Volume: calculated and measured

### Pb3Si2O7 (R-3c)
| source | value | notes |
|---|---|---|
| r2SCAN | 16.25 Å³/atom | calculated |
| PBEsol | 15.91 Å³/atom | calculated |
| SevenNet-0 (machine-learned potential) | 17.18 Å³/atom | calculated |
| measured | 15.90 Å³/atom | diffraction |

### Cu9Fe9S16 (P-42m)
| source | value | notes |
|---|---|---|
| r2SCAN | 17.45 Å³/atom | calculated |
| measured | 17.74 Å³/atom | diffraction |

### NbCo2 (Fd-3m)
| source | value | notes |
|---|---|---|
| SevenNet-0 (machine-learned potential) | 12.82 Å³/atom | calculated |
| PBE | 12.68 Å³/atom | calculated |
| LDA | 11.92 Å³/atom | calculated |
| HSE06 | 12.27 Å³/atom | calculated |
| r2SCAN | 12.39 Å³/atom | calculated |
| PBEsol | 12.18 Å³/atom | calculated |
| HSE12s | 12.37 Å³/atom | calculated |
| revTPSS | 12.36 Å³/atom | calculated |
| measured | 12.95 Å³/atom | diffraction |

### Ba7Al13 (P-3m1)
| source | value | notes |
|---|---|---|
| r2SCAN | 27.28 Å³/atom | calculated |
| measured | 27.82 Å³/atom | 293 K, diffraction |

### Tb16B4Br23 (C2/m)
| source | value | notes |
|---|---|---|
| r2SCAN+rVV10 | 28.09 Å³/atom | calculated |
| measured | 28.26 Å³/atom | diffraction |

### K7SrLu2B15O30 (R32)
| source | value | notes |
|---|---|---|
| r2SCAN | 13.65 Å³/atom | calculated |
| measured | 13.61 Å³/atom | 296 K, diffraction |

### PdSe2O5 (C2/c)
| source | value | notes |
|---|---|---|
| rev-vdW-DF2 | 14.47 Å³/atom | calculated |
| rVV10 | 14.8 Å³/atom | calculated |
| HSE06+D3 | 14.32 Å³/atom | calculated |
| LDA | 12.94 Å³/atom | calculated |
| r2SCAN+rVV10 | 14.34 Å³/atom | calculated |
| measured | 14.49 Å³/atom | 193 K, diffraction |

### C7H8CuIN2O (P-1)
| source | value | notes |
|---|---|---|
| r2SCAN+rVV10 | 10.73 Å³/atom | calculated |
| measured | 11.18 Å³/atom | 153 K, diffraction |

### LaRh3B (Pm-3m)
| source | value | notes |
|---|---|---|
| r2SCAN+rVV10 | 15.28 Å³/atom | calculated |
| LDA | 14.73 Å³/atom | calculated |
| r2SCAN | 15.44 Å³/atom | calculated |
| HSE06 | 15.23 Å³/atom | calculated |
| PBE | 15.67 Å³/atom | calculated |
| CHGNet 0.3.0 (machine-learned potential) | 15.79 Å³/atom | calculated |
| BLYP | 16.56 Å³/atom | calculated |
| PBEsol | 15.07 Å³/atom | calculated |
| measured | 15.42 Å³/atom | diffraction |

### TbTiGe (P4/nmm)
| source | value | notes |
|---|---|---|
| r2SCAN | 21.16 Å³/atom | calculated |
| PBE | 21.3 Å³/atom | calculated |
| measured | 20.76 Å³/atom | diffraction |

### Y4O(NO3)(OH)9 (P21)
| source | value | notes |
|---|---|---|
| r2SCAN | 10.11 Å³/atom | calculated |
| measured | 10.11 Å³/atom | diffraction |

### C2H8N2S2Zn2 (Pbca)
| source | value | notes |
|---|---|---|
| r2SCAN+rVV10 | 10.39 Å³/atom | calculated |
| measured | 10.70 Å³/atom | 295 K, diffraction |